{"formula": "LiScO2", "sg": "I-42d, #122", "xc": "GGA-PBEsol", "reciprocal of the direction-averaged inverse hole effective mass [m_e]": 3.047, "Hill shear modulus [GPa]": 22.98, "Young's modulus (Voigt–Reuss–Hill average) [GPa]": 62.49, "C11 [GPa]": 75.21, "C12 [GPa]": 68.12}
{"formula": "Zn2GeTe4", "sg": "I-42m", "case": "-0.75% uniaxial strain along [100]", "xc": "HSE", "calculated minimum direct band gap [eV]": 1.784, "E_strain [meV atom⁻¹]": 0.177, "uniaxial stress σ (positive in tension) [GPa]": -0.241}
{"formula": "A15 V3Ge", "sg": "Pm-3n, #223", "case": "+2.4% uniaxial strain along [110], other dimensions held", "xc": "r²SCAN", "electronic DOS in a window of about ±0.2 eV centered on the Fermi energy [states/eV per atom]": 1.368, "E_strain [meV atom⁻¹]": 5.660, "uniaxial stress σ (positive in tension) [GPa]": 6.200}
{"formula": "TaAg2Ga3", "sg": "P4mm, #99", "xc": "SOGGA11", "remark": "without LO-TO splitting", "highest-frequency Γ mode without LO–TO splitting [1/cm]": 185}
{"formula": "Ti3As4", "sg": "I-43d", "xc": "r²SCAN", "ΔE_f [eV atom⁻¹]": -0.70}
{"formula": "K2TaNbO6", "sg": "Imm2, #44", "case": "-1% biaxial strain in the (010) plane", "xc": "r²SCAN", "remark": "doubtful: the cell's symmetry or starting geometry may have kept it from a lower structure", "average electronic part of the relative permittivity": 5.292}
{"formula": "WPt2Ni", "sg": "I-4m2", "xc": "r²SCAN+SOC", "calculated band gap [eV]": 0.00}
{"formula": "Ga5AlPAs5", "sg": "P3m1, #156", "xc": "GGA-PBEsol", "remark": "doubtful", "c-axis lattice thermal conductivity at 300 K [W m⁻¹ K⁻¹]": 21.27}
{"formula": "MgSc3Ir2", "sg": "P4/mmm, #123", "xc": "HSE", "atomic volume [Å^3/atom]": 19.5}
{"formula": "Cu2SnGeO6", "sg": "Pmm2, #25", "xc": "r²SCAN+D3(BJ)", "remark": "not the ground state; doubtful: two programs disagree under rVV10", "atomic volume [Å^3/atom]": 11.9}
{"formula": "ZrGeO4", "sg": "Cmmm", "xc": "r²SCAN", "ΔE_f [eV atom⁻¹]": -2.66}
{"formula": "orthorhombic KNbO3", "case": "-1.6% biaxial strain in the (010) plane", "xc": "GGA-PBEsol", "remark": "without LO-TO splitting", "highest-frequency Γ mode without LO–TO splitting [1/cm]": 578, "expt.": "unstrained KNbO3 (orthorhombic perovskite, Amm2): highest zone-centre phonon 600 cm⁻¹ (ceramic, 300 K, Raman)"}
{"formula": "TiSnPtS6", "sg": "R3, #146", "case": "at 8 GPa", "xc": "SCAN+rVV10", "atomic volume [Å^3/atom]": 18.0}
{"formula": "Ga5PAs4", "sg": "I-4m2, #119", "xc": "PET-OMAD-S (machine-learned potential)", "C44 [GPa]": 49.83, "Voigt-Reuss-Hill Poisson ratio ν_VRH": 0.258, "calculated Vickers hardness (empirical relation) [GPa]": 5.770, "aggregate compressional wave velocity V_P [km s⁻¹]": 4.800, "S-wave velocity of the polycrystalline material [km s⁻¹]": 2.740, "Debye temperature Θ_D from the average sound velocity [K]": 322.8}
{"formula": "Ag2Pd3Zn", "sg": "P4/mmm", "xc": "HSE", "atomic volume [Å^3/atom]": 15.6}
{"formula": "BaMg2As2", "sg": "I4/mmm", "xc": "r²SCAN", "ΔE_f [eV atom⁻¹]": -1.12}
{"formula": "B3 BeTe", "case": "+1.5% uniaxial strain along [001], other dimensions held", "xc": "N12-SX", "calculated band gap [eV]": 2.71, "expt.": "unstrained BeTe (F-43m): band gap 2.8 eV"}
{"formula": "Rb2LiAsF6", "sg": "Fm-3m, #225", "xc": "HSE", "calculated minimum direct band gap [eV]": 6.301}
{"formula": "SiO2", "sg": "C2221, #20", "case": "at 2 GPa", "xc": "GGA-PBEsol", "atomic volume [Å^3/atom]": 13.9, "expt.": "SiO2 (C2221) at ambient pressure: volume 15.08 Å³/atom (diffraction)"}
{"formula": "Si5C3Ge2", "sg": "I-4m2, #119", "case": "+1.6% biaxial strain in the (001) plane, other dimensions held", "xc": "HSE", "calculated band gap [eV]": 0.00}
{"formula": "Ta2NbC2Si", "sg": "I4mm, #107", "xc": "PBEsol+DMFT", "maximum long-time d-shell magnetic moment in the paramagnetic phase [μ_B]": 0.000, "largest equal-time local magnetic moment of any d shell [μ_B]": 1.657, "QP mass enhancement": 1.016}
{"formula": "BaSr2Zn", "sg": "P4mm, #99", "xc": "PET-OMAD-S (machine-learned potential)", "ΔE_f [eV atom⁻¹]": -0.07}
{"formula": "C15 LaIr2", "xc": "r²SCAN", "frequency of the lowest Γ-point optical mode (negative values denote imaginary frequencies) [1/cm]": 58.61}
{"formula": "Cs2LiInF6", "sg": "P-3m1", "xc": "r²SCAN", "frequency of the lowest Γ-point optical mode (negative values denote imaginary frequencies) [1/cm]": 44.20, "average electronic part of the relative permittivity": 2.185, "long-wavelength refractive index n_∞ averaged over polarisation directions": 1.478, "optical anisotropy Δn (n_e − n_o)": 0.010}